Computed values

tetragonal Ag2CaSe4 (I41/a) | GGA-PBEsol | mean atomic volume: 24.0 Å3/atom
SbNO (I212121), -3% uniaxial strain along [001] | DFT-LDA | mean atomic volume: 19.1 Å3/atom
tetragonal Zn2Ni9Fe (P4/mmm), under 2.5 GPa | PET-OMat-S (machine-learned potential) | mean atomic volume: 11.1 Å3/atom
cubic WTl2Br6 (Fm-3m) | DFT-LDA | mean atomic volume: 27.1 Å3/atom
CrB-type nickel monoboride | PET-MAD-S 1.6 (machine-learned potential) | mean atomic volume: 7.9 Å3/atom; vs experiment: volume = 8.02 Å³/atom (diffraction)
tetragonal Pd3Ge (I4/mcm), under 9 GPa | r²SCAN | mean atomic volume: 14.3 Å3/atom
cubic yttrium(III) phosphide (Pm-3m) | rMS-RPBEl | mean atomic volume: 21.2 Å3/atom; vs experiment: YP (Fm-3m): volume = 22.57 Å³/atom (diffraction)
monoclinic AlIn4N3As2 (Cm) | HSE | mean atomic volume: 18.4 Å3/atom
GdVO4 (I41/amd), -1.5% biaxial strain in the (100) plane | PET-OMat-S (machine-learned potential) | mean atomic volume: 13.9 Å3/atom; vs experiment: unstrained GdVO4 (I41/amd): volume = 13.63 Å³/atom (diffraction)
rhombohedral Ca4S3 (R-3m) | r²SCAN | mean atomic volume: 26.1 Å3/atom
tetragonal Al4Ga3CuCa2 (P-4m2) | WC | mean atomic volume: 19.2 Å3/atom
GaPd6Te (P4/mmm) | PET-OMat-S (machine-learned potential) | mean atomic volume: 16.0 Å3/atom
monoclinic Pb2BaCs2Te4 (C2/m) | PET-OMat-S (machine-learned potential) | mean atomic volume: 46.5 Å3/atom
tetragonal GaPb2NaO4 (I-42m) | GGA-PBEsol | mean atomic volume: 17.3 Å3/atom
tetragonal In2Co2Ir2ZrHf (P-4m2), ε_biax = -0.8% in the (001) plane | SevenNet-0 (machine-learned potential) | mean atomic volume: 16.6 Å3/atom
hexagonal titanium(IV) carbide (P63/mmc), under 6 GPa | rMS-RPBEl | mean atomic volume: 10.6 Å3/atom; vs experiment: TiC (Fm-3m) at ambient pressure: volume = 10.13 Å³/atom (diffraction)
Hg2Sn2TeSSe2 (Cm) | rev-vdW-DF2 | mean atomic volume: 26.7 Å3/atom
orthorhombic scandium sesquiselenide (Fddd) | SG4 | mean atomic volume: 23.1 Å3/atom
Sr2TiNbO6 (I4/m) | GGA-PBEsol | mean atomic volume: 12.4 Å3/atom
trigonal MoTi5 (P-3m1) | GGA-PBEsol | mean atomic volume: 16.0 Å3/atom
GeIrF6 (R-3) | SevenNet-l3i5 (machine-learned potential) | mean atomic volume: 12.7 Å3/atom
anatase (titanium(IV) oxide), ε_[100] = -1%, uniaxial | HSE | mean atomic volume: 11.3 Å3/atom; vs experiment: unstrained TiO2 (I41/amd): volume = 12.01 Å³/atom (diffraction)
hexagonal ZnV4C2As (P-6m2), ε_[11-20] = +1.5%, uniaxial | r²SCAN+D3(BJ)-ATM | mean atomic volume: 11.8 Å3/atom
monoclinic Al7Ni2Nb2Ta (Cm), under 4 GPa | GGA-PBEsol | mean atomic volume: 14.5 Å3/atom
cubic SnCr3 (Pm-3n) | PET-OMat-S (machine-learned potential) | mean atomic volume: 13.6 Å3/atom
cubic Ni4HfMg (F-43m), ε_biax = -1.2% in the (001) plane | r²SCAN | mean atomic volume: 12.8 Å3/atom
orthorhombic Zn4CuPt3 (Cmcm) | PET-OMat-S (machine-learned potential) | mean atomic volume: 14.3 Å3/atom
hexagonal xenon (P63/mmc) | PET-OMat-S+D3(BJ) (machine-learned potential) | mean atomic volume: 63.1 Å3/atom
monoclinic Cs6H2ClF3 (Cm) | HSE | mean atomic volume: 31.9 Å3/atom
orthorhombic AlGaAsSb (Pmc21) | SG4 | mean atomic volume: 25.6 Å3/atom
tetragonal CuNa2PS4 (I-42m) | SOGGA11 | mean atomic volume: 24.1 Å3/atom
MnCo (Pm-3m), +1.5% uniaxial strain along [001] | DFT-LDA | mean atomic volume: 10.8 Å3/atom